Ga5PAs4 [I-4m2], +0.8% biaxial strain in the (001) plane
functional: GFN1-xTB (tight binding)
remark: without LO-TO splitting
highest-frequency Γ mode without LO–TO splitting: 309 1/cm

Zn2Si [Fm-3m]
functional: PET-OMat-S (machine-learned potential)
remark: without LO-TO splitting
highest-frequency Γ mode without LO–TO splitting: 218 1/cm

Co2Al3 [P-3m1, no. 164]
functional: r²SCAN
remark: without LO-TO splitting
highest-frequency Γ mode without LO–TO splitting: 395 1/cm

ordered AlP0.125As0.375Sb0.5 [R3m, no. 160]
functional: PBEsol
remark: without LO-TO splitting
highest-frequency Γ mode without LO–TO splitting: 423 1/cm

SrCaZrPbO6 [R3], -1.6% uniaxial strain along [1-100]
functional: r²SCAN
remark: without LO-TO splitting
highest-frequency Γ mode without LO–TO splitting: 716 1/cm

LaPdMnGe2 [I-4m2, no. 119], (110) plane strained biaxially by -1%
functional: HSE06
remark: without LO-TO splitting
highest-frequency Γ mode without LO–TO splitting: 238 1/cm

SrMg2H6 [P-31m, no. 162], -2.25% (11-20) biaxial strain, out-of-plane dimension fixed
functional: vdW-DF-C09
remark: without LO-TO splitting
highest-frequency Γ mode without LO–TO splitting: 1399 1/cm

RhPtGe [F-43m]
functional: PET-OMat-S (machine-learned potential)
remark: without LO-TO splitting
highest-frequency Γ mode without LO–TO splitting: 235 1/cm

ordered Cu3Al0.5Ga0.5 [P-6m2, no. 187]
functional: PBEsol
remark: without LO-TO splitting
highest-frequency Γ mode without LO–TO splitting: 304 1/cm

PbHg2MgTe4 [I-4, no. 82], cell parameters taken from CdHg2MgTe4
functional: MACE-MPA-0 (machine-learned potential)
remark: without LO-TO splitting
highest-frequency Γ mode without LO–TO splitting: 235 1/cm

Au3Cu5 [Cmmm, no. 65], at a pressure of 12 GPa
functional: EAM (force field)
remark: without LO-TO splitting
highest-frequency Γ mode without LO–TO splitting: 250 1/cm

CsRbLi2Zn2O4 [C222]
functional: r2SCAN+D3(BJ)-ATM
remark: without LO-TO splitting
highest-frequency Γ mode without LO–TO splitting: 568 1/cm

NbW4VC6 [P-6m2]
functional: PET-OMat-S (machine-learned potential)
remark: without LO-TO splitting
highest-frequency Γ mode without LO–TO splitting: 744 1/cm

Ti5VNiPd [Pmm2, no. 25], (100) plane strained biaxially by +4.5%
functional: r²SCAN
remark: without LO-TO splitting
highest-frequency Γ mode without LO–TO splitting: 322 1/cm

ordered MgAl0.5In1.5O4 [R-3m, no. 166]
functional: MACE-MPA-0 (machine-learned potential)
remark: without LO-TO splitting
highest-frequency Γ mode without LO–TO splitting: 610 1/cm

Al3PAsSb [C222, no. 21], -2% axial strain in the [010] direction
functional: PBEsol
remark: without LO-TO splitting
highest-frequency Γ mode without LO–TO splitting: 396 1/cm

Ca6AgAuAl4 [I4/mmm, no. 139], cell parameters taken from Ca6AgAuIn4
functional: PBEsol
remark: without LO-TO splitting
highest-frequency Γ mode without LO–TO splitting: 212 1/cm

lithium iodide [P-3m1, no. 164], +1% axial strain in the [1-100] direction
functional: rVV10
remark: without LO-TO splitting
highest-frequency Γ mode without LO–TO splitting: 289 1/cm
measured: LiI (Fm-3m): highest zone-centre phonon 144 cm⁻¹ (film, far-infrared transmission)

La4Ti3O12 [R-3], +0.75% biaxial strain in the (0001) plane
functional: PBEsol
remark: without LO-TO splitting
highest-frequency Γ mode without LO–TO splitting: 735 1/cm

CaTiAu2Ge [I-4m2, no. 119]
functional: HSE06
remark: without LO-TO splitting
highest-frequency Γ mode without LO–TO splitting: 227 1/cm

SrLa2Se2F4 [I4/mmm, no. 139]
functional: r²SCAN
remark: without LO-TO splitting
highest-frequency Γ mode without LO–TO splitting: 371 1/cm

1T-niobium diselenide [P-3m1, no. 164], at a pressure of 4 GPa
functional: HSE06+D3(BJ)
remark: without LO-TO splitting
highest-frequency Γ mode without LO–TO splitting: 346 1/cm

Rb2PBr5 [I4mm, no. 107]
functional: PET-OMat-S (machine-learned potential)
remark: without LO-TO splitting
highest-frequency Γ mode without LO–TO splitting: 365 1/cm

ordered Hf0.5Zr0.5SeTe [P-3m1, no. 164], (0001) plane strained biaxially by -0.5%
functional: rVV10
remark: without LO-TO splitting
highest-frequency Γ mode without LO–TO splitting: 216 1/cm